Calculated properties

Q: What does r²SCAN give for a sheet of GaB3N2P2 (-2% in-plane uniaxial strain perpendicular to the shortest lattice vector)?
A: The computed smallest direct gap is 2.375 eV.

Q: What does B3LYP give for Mg4CdHgTe6 (P1)?
A: The computed smallest direct gap is 2.446 eV.

Task: estimate the mTASK result for CO2 (carbon dioxide) (R-3m) (external pressure of 1.5 GPa).
Answer: computed smallest direct gap 10.05 eV

As measured, CdGeAs2 (I-42d) at ambient pressure has a band gap of 0.57 eV.
Task: estimate the HSE12s result for chalcopyrite CdGeAs2 (I-42d) (at 2 GPa).
Answer: computed smallest direct gap 0.750 eV

Task: estimate the r²SCAN0 result for In2CN2O2 (P-3m1).
Answer: computed smallest direct gap 4.543 eV

Task: estimate the PBEsol+D3(BJ) result for BeCdSiO4 (I-4) (constrained to the BeCdGeO4 lattice).
Answer: computed smallest direct gap 2.909 eV

Q: What does TASK give for O (oxygen) (C2/c)?
A: The computed smallest direct gap is 0.414 eV.

Task: estimate the HSE03 result for Ge7Si (P-4m2) (-1% uniaxial strain along [100]).
Answer: computed smallest direct gap 0.956 eV

Task: estimate the LDA result for PSeCl (P21/m) (constrained to the AsSeCl lattice).
Answer: computed smallest direct gap 0.749 eV

Task: estimate the LDA result for SrP2PtO6 (R-3) (constrained to the SrB2PtO6 lattice).
Answer: computed smallest direct gap 1.835 eV

Task: estimate the GW (G0W0@r²SCAN) result for MgBe4SSe4 (R3m).
Answer: computed smallest direct gap 4.407 eV

As measured, unstrained HgSe (F-43m) has a band gap of 0.0 eV (zero-gap material).
Q: What does TASK give for HgSe (mercury(II) selenide) (P3221) ([1-100] axis strained uniaxially by +2.4%)?
A: The computed smallest direct gap is 2.166 eV.

Q: What does GGA-PBEsol give for Zn2OCl2 (Fddd) ([001] axis strained uniaxially by +0.5%)?
A: The computed smallest direct gap is 2.323 eV.

Task: estimate the MVS result for AsN9 (R-3).
Answer: computed smallest direct gap 4.066 eV

Task: estimate the vdW-DF3-opt2 result for AuAlSTe (I212121).
Answer: computed smallest direct gap 0.253 eV

Task: estimate the DSH result for Ba2GeO2S2 (P21/m).
Answer: computed smallest direct gap 4.936 eV

Q: What does BLYP give for Ga3Al2As2Sb3 (I-4m2)?
A: The computed smallest direct gap is 0.189 eV.

Q: What does r²SCAN+D3(BJ) give for C18H14O2Se2 (P-1) (+3% biaxial strain parallel to (001), zero out-of-plane strain)?
A: The computed smallest direct gap is 1.171 eV.

Task: estimate the rev-vdW-DF2 result for C4H4N8O2 (P21/c) (external pressure of 3 GPa).
Answer: computed smallest direct gap 2.148 eV

In experiments on ZnS (P63mc), the band gap is 3.85 eV (4H).
Task: estimate the HSE06 result for 4H-zinc monosulfide (P63mc before relaxation).
Answer: computed smallest direct gap 3.424 eV

Q: What does HSE06 give for LaAlP2O6 (R-3m)?
A: The computed smallest direct gap is 4.351 eV and the hole mass (harmonic mean over directions) is 1.644 m_e.

Q: What does HSE12s give for Mn2GeSe4 (I-42m) (-2.4% [001] uniaxial strain, lateral dimensions fixed)?
A: The computed smallest direct gap is 2.408 eV and the largest spin moment on one atom is 4.422 μB.

Q: What does GGA-PBEsol give for LiCa2AgCl6 (R3) (external pressure of 1.5 GPa)?
A: The computed smallest direct gap is 3.747 eV.

In experiments on MgTe (F-43m), the band gap is 3.6 eV.
Q: What does WC give for B8 magnesium telluride?
A: The computed smallest direct gap is 1.922 eV.

Task: estimate the LDA result for C2H4N2Te2 (P21/c).
Answer: computed smallest direct gap 1.015 eV

Task: estimate the HSE06+D3(BJ) result for GaBNAs (Cmm2).
Answer: computed smallest direct gap 1.301 eV

Q: What does PBEsol0 give for ScCuHfSe4 (Imma)?
A: The computed smallest direct gap is 1.202 eV.

Q: What does optB86b-vdW give for RuGa2 (Fddd) (remark: doubtful: the gap is so narrow that the bands may be crossed or inverted)?
A: The computed smallest direct gap is 0.897 eV.

Task: estimate the HSE06 result for La2YScO6 (P21/c) (+0.8% biaxial strain in the (001) plane).
Answer: computed smallest direct gap 6.109 eV, energy relative to the unstrained cell 1.449 meV/atom and mean in-plane stress, positive in tension 2.202 GPa

Q: What does HSE06 give for Ca2Zn4S5Te (P3)?
A: The computed smallest direct gap is 2.950 eV.

Q: What does PBE0 give for TlAuS2 (Cmcm) (remark: doubtful: the step to a band edge, which was taken from another method's bands, may not hold here)?
A: The computed smallest direct gap is 2.272 eV.

Q: What does GGA-PBEsol give for RaMgPH (P3m1)?
A: The computed smallest direct gap is 2.223 eV.